CaY3Zr2N6 in C2/m / DFT (PBEsol) / bulk elastic modulus: 187 GPa
In5P3Sb2 in C2, (100) surface, 4.8 Å thick film / DFT-LDA (remark: doubtful: it includes the strain energy of another functional's geometry) / surface energy γ: 0.9 J m-2
CaY2Rh9 in C2/m, neutral interstitial carbon, 36-atom supercell, referenced to the pure elements / PET-OMat-S (machine-learned potential) / E_form: 1.3 eV
InGa4AsSb4 in Imm2 / r²SCAN+SOC (remark: doubtful: it includes the strain energy of another functional's geometry) / heat of formation: -0.3 eV/atom
LaRuGe in P4/nmm, (100) surface, 12.9 Å film / HSE06 hybrid DFT / WF: 3.1 eV
Sc2In2S in R-3m, neutral O interstitial, 35-atom cell / optPBE-vdW / electronic density of states near the Fermi level (within about 0.4 eV): 0.583 states/eV per atom
ScCoCuSn in F-43m, gold at the copper position, 1/8 substitution / r2SCAN meta-GGA / cell length a: 6.281 angstrom / mean dopant–neighbour distance over the 8 closest atoms: 2.792 angstrom / relative change in mean atomic volume: 1.377 %
Zr2TaS6, neutral zirconium vacancy in a sheet, 27-site supercell / r2SCAN meta-GGA (remark: doubtful) / WF: 6.7 eV
ilmenite-type ZnSnO3 in R-3, Ru substituting for Zn, 1 in 8 / HSE06 hybrid DFT / computed maximum gap around the Fermi energy: 2.776 eV / computed E_gap (HOMO-LUMO): 0.583 eV / total spin moment per cell: 0.000 μ_B / maximum local spin moment: 0.000 μ_B; vs experiment: undoped ZnSnO3 (R-3): band gap = 3.7 eV (powder, optical absorption)
Ag7Zn2Ga2 in Imm2, (010) surface, 5.9 Å thick film / HSE06 hybrid DFT (remark: doubtful) / electronic density of states near the Fermi level (within about 0.2 eV): 0.229 states/eV per atom
Sr2Zr2Sb2OF2 in I4/mmm / SevenNet-0 (machine-learned potential) / lowest zone-centre optic mode frequency (negative when imaginary): 58.06 cm⁻¹
SrCu2In5 in C2/m / OFR2 / electronic density of states near the Fermi level (within about 0.2 eV): 0.311 states/eV per atom